The (010) surface of IrNi5 (Cm) (5.1 Å film) was studied in DFT-HSE06, where its density of states within about 0.2 eV of the Fermi energy equals 0.203 states/eV per atom, its electron spin polarization in an energy window around E_F equals -9.93 % and its largest on-site spin moment equals 1.168 μ_B.
MgRh3In2 (P-3m1) was studied in DFT-PBEsol, where its density of states within about 0.4 eV of the Fermi energy equals 0.295 states/eV per atom.
CrV2WN4 (chromium vanadium tungsten nitride) (P-6m2) was studied in r2SCAN+rVV10, where its density of states within about 0.4 eV of the Fermi energy equals 0.509 states/eV per atom.
Within DFT-HSE06, a neutral Se-on-Pd antisite (site 2 of 2) in PtPd3Se8 (C2/m) (36-atom cell) is found to have a density of states within about 0.4 eV of the Fermi energy of 0.236 states/eV per atom.
Within r2SCAN+D3(BJ), a substitutional W impurity at the Nb site in 2H-NbS2 (P6_3/mmc) (substituted fraction x = 1/8) (remark: doubtful: the cells may differ in a second way, such as a distortion that only some of them made, so their differences needn't come from the stated change) is found to have a density of states within about 0.4 eV of the Fermi energy of 0.579 states/eV per atom.
Within DFT-HSE06, the (11-20) surface of Hf2Ni3CuAl2 (P3m1) (6.1 Å film) is found to have a WF of 4.49 eV.
Within DFT-HSE06, Cd3ZnS3Se (Pmm2) is found to have a lattice parameter a of 4.107 angstrom, a b lattice parameter of 4.107 angstrom, a lattice parameter c of 11.77 angstrom, a mass per unit volume of 4.832 g/cm^3, an average nearest-neighbor distance of 2.500 angstrom and an average distance d_avg from Zn to the 4 nearest atoms of 2.394 angstrom.
Within SevenNet-l3i5 (machine-learned potential), a substitutional Ti impurity at the Mn site in YMnCrSi2 (yttrium manganese chromium silicide) (I-4m2) (substituted fraction x = 1/5) is found to have a substitution energy E_sub of -0.15 eV.
A neutral S vacancy (next to 2 Nb and 1 Ta) in Ta2NbMoS8 (Pmm2) (24-atom cell, from the pure elements) was studied in SCAN+rVV10 (remark: doubtful: it includes the strain energy of another functional's geometry), where its defect formation energy equals 2.63 eV.
A substitutional Na impurity at the Zr site in Zr2Ti2VN5 (zirconium titanium vanadium nitride) (R-3m) (substituted fraction x = 1/8) was studied in MACE-MPA-0 (machine-learned potential), where its substitution energy E_sub equals 2.06 eV.
BaPdAgSn2 (Cmme) was studied in HISS, where its density of states within about 0.4 eV of the Fermi energy equals 0.401 states/eV per atom.
Within HISS+SOC, a (11-20)-oriented surface of CsO3Br (R3m) (film thickness 6.4 Å) (remark: doubtful: it includes the strain energy of another functional's geometry) is found to have a surface energy of 0.14 J/m^2.
Neutral antisite Cr on the Sn sublattice in ZnCr2SnO6 (zinc chromium tin oxide) (R3) (40-atom supercell, referenced to the pure elements) was studied in DFT-r2SCAN, where its defect formation energy equals -0.98 eV.
Within DFT-r2SCAN, Sb2Se3 (P2_1/m) is found to have a volume of 29.8 Å^3/atom. Experimentally, Sb2Se3 (Pnma) has a volume of 26.92 Å³/atom (diffraction).
Neutral antisite S on the Se sublattice (site 3 of 3) in Zn2SSe (Pm) (24-atom supercell, referenced to the pure elements) was studied in DFT-PBEsol, where its defect formation energy equals -0.29 eV.
Sr2IrGe (R3m) was studied in vdW-DF2, where its density of states within about 0.4 eV of the Fermi energy equals 0.763 states/eV per atom.
Within DFT-r2SCAN, a substitutional Cu impurity at the Co site (site 1 of 3) in FeCo3B4 (iron cobalt boride) (Pm) (substituted fraction x = 1/12) is found to have a substitution energy E_sub of 1.05 eV.
Within DFT-r2SCAN, intermetallic Pt2CuAl (P4/mmm) is found to have a volume of 13.8 Å^3/atom.
Within DFT (LDA), a substitutional Si impurity at the Ge site (site 2 of 3) in Sn3Ge5 (tin germanide) (Fmm2) (substituted fraction x = 1/20) is found to have a density of states within about 0.4 eV of the Fermi energy of 0.066 states/eV per atom.
Within MACE-MPA-0 (machine-learned potential), InGeBr3 (R-3) (remark: doubtful: it relaxed to a cell whose proportions differ from the given one's by over 8%) is found to have a volume of 42.5 Å^3/atom.
A (001)-oriented surface of intermetallic Nb8Fe (Fmmm) (film thickness 13.6 Å) was studied in r2SCAN+rVV10, where its surface energy equals 2.67 J/m^2.
N substituting for O in MoOCl4 (I4) (1 in 4) was studied in r2SCAN+rVV10, where its net magnetic moment of the simulation cell (spin only) equals 1 μ_B and its largest on-site spin moment equals 0.228 μ_B.
Within TM, a substitutional Na impurity at the Cu site in intermetallic TiCu2Al (Fm-3m) (substituted fraction x = 1/16) is found to have a density of states within about 0.4 eV of the Fermi energy of 0.459 states/eV per atom.
Within DFT-HSE06, HfTiV2O8 (Pm) is found to have a largest on-site spin moment of 1.037 μ_B.
The (110) surface of MgAu8Ga2 (C2/m) (7.7 Å film) was studied in DFT-PBEsol, where its average nearest-neighbor distance equals 2.592 angstrom, its extent of the slab's atomic coordinates along the surface normal equals 6.957 angstrom and its minimum interatomic distance equals 2.519 angstrom.
intermetallic La3PtCu (C2/m) was studied in optB88-vdW, where its density of states within about 0.2 eV of the Fermi energy equals 0.941 states/eV per atom.
Within DFT-r2SCAN, neutral H at an interstitial site in Co9B2Ge4 (I-42m) (30-atom simulation cell) is found to have a largest host-atom relaxation distance of 0.152 angstrom.
Neutral antisite Si on the Co sublattice in Fe3CoSi4 (iron cobalt silicide) (R3) (32-atom simulation cell) was studied in PBEsol+DMFT, where its maximum PM-phase persistent d-shell moment equals 0.425 μ_B and its maximum short-time (τ = 0) d-shell moment equals 1.623 μ_B.
Within r2SCAN+rVV10, a sheet of Ni5SnSe2 (I4/mmm) (1 layer) is found to have a density of states within about 0.2 eV of the Fermi energy of 0.589 states/eV per atom.
Within DFT-PBEsol, intermetallic Zr5In3 (Fmmm) is found to have a compression modulus of 102 GPa.
Ba3SiGe2O9 (R-3m) was studied in DFT (LDA), where its calculated band gap equals 1.72 eV.
A (010)-oriented surface of intermetallic V5Ir (Cmmm) (film thickness 6.2 Å) was studied in DFT (LDA), where its calculated band gap equals 0.00 eV.